According to r2SCAN meta-GGA, a sheet of Bi4S3Te3 has an electron affinity (EA) of 4.73 eV.

According to r2SCAN meta-GGA, the Cd(Al) defect (4-fold site) in Pt2TiAl6 in C2/m (1 in 24) has a density of states within about 0.4 eV of the Fermi energy of 0.547 states/eV per atom.

In experiments on AlAs (zincblende, F-43m), the electron affinity is 3.5 eV (298 K). At the DFT (PBEsol) level, the (110) surface of zinc-blende AlAs in F-43m (8.0 Å film) shows an electron affinity (EA) of 4.35 eV.

According to DFT-LDA, the (111) facet of Pd3In in Pm-3m (4.5 Å film) has an average nearest-neighbor distance of 2.720 angstrom, a film thickness measured between the outermost atomic centers of 2.422 angstrom and a min. internuclear distance of 2.698 angstrom.

At the DFT (PBEsol) level, the N(C) defect in a sheet of C (under +1.5% of biaxial strain in its plane, 5.56% N) shows an E_vac − EF of 3.47 eV.

At the DFT (PBE) level, the (110) facet of Zr5CN4 in I4/mmm (4.6 Å film) shows a density of states within about 0.2 eV of the Fermi energy of 0.503 states/eV per atom.

According to DFT-LDA, the neutral Cd(Cr) defect in spinel CdCr2Se4 (28-atom cell, from the pure elements) (remark: doubtful: it includes the strain energy of another functional's geometry) has an E_f of 0.84 eV.

According to DFT (PBE), the neutral Se(Te) defect in NbSeTe in P-6m2 (24-atom cell, from the pure elements) (remark: doubtful: it includes the strain energy of another functional's geometry) has an E_f of -0.87 eV.

In the lab, Cd2V2O7 (P-1) shows a volume of 12.79 Å³/atom (296 K, diffraction). According to DFT (PBEsol), thortveitite-type Cd2V2O7 has a volume of 14.0 Å3/atom.

According to PW91, the neutral V(N) defect (site 1 of 4) in SiGe3N4O2 in P1 (30-atom cell) has a largest atomic spin magnetic moment of 0.347 μ_B.

According to DFT (PBEsol), the (100) facet of FeNbO4 in Cmmm (9.8 Å film) (remark: not the ground state) has a density of states within about 0.2 eV of the Fermi energy of 0.479 states/eV per atom, a spin polarisation near the Fermi level of -74.75 % and a largest atomic spin magnetic moment of 3.582 μ_B.

According to DFT (PBE), CdPbO2 in P21/m (remark: doubtful: it includes the strain energy of another functional's geometry) has an enthalpy of formation of -0.94 eV per atom.